Computed values

Crystal; Symmetry; measured; Theory; Result
CdLa2; Cmcm; -; DFT (PBEsol); density of electronic states g(E) within roughly 0.2 eV on either side of the Fermi level 1.031 states/eV per atom
cadmium monoxide (CdO); I4/m; CdO (Fm-3m): optical gap 2.2 eV; CAM-B3LYP; theoretical band gap E_g 4.4 eV
Hf2SnPtS8; P3m1; -; r²SCAN+rVV10; theoretical band gap E_g 1.0 eV
orthorhombic calcium titanium trioxide; -; volume 11.17 Å³/atom (298 K, diffraction); DFT (PBEsol); cell volume per atom 11 Å3/atom